DFT results

Task: estimate the r2SCAN+rVV10 result for Na₂LiAs (No. 216).
Answer: formation energy -0.58 eV atom⁻¹

Q: What does r2SCAN+U give for VReBr2Cl4 (C2/m)?
A: The V/N is 27.9 Å^3/atom.

Q: What does r2SCAN+D4 give for NH₄HPCl₃ (No. 2)?
A: The V/N is 15.3 Å^3/atom.

Task: estimate the optB86b-vdW result for IrO₂H (No. 58).
Answer: calculated band-gap energy 1.32 eV

Q: What does r2SCANh give for CoF₃ (No. 15)?
A: The V/N is 12.0 Å^3/atom.
As measured, CoF3 (R-3c) has a volume of 12.09 Å³/atom (diffraction).

Q: What does r²SCAN give for Mn5Fe6Cu3 (P4mm)?
A: The crystal density is 7.42 g/cc, the atomization energy per atom is 3.87 eV atom⁻¹ and the DOS at EF is 0.58 per eV per atom.

Q: What does r2SCAN+rVV10 give for EuZrSiO5 (C2/c) (remark: the magnetic order is undecided)?
A: The net magnetization is 0.88 μB per atom.

Task: estimate the r²SCAN result for Ca3EuN2H2 (R3m).
Answer: crystal density 3.83 g/cc, ΔE vs. competing phases 8 meV atom⁻¹ and atomization energy per atom 3.77 eV atom⁻¹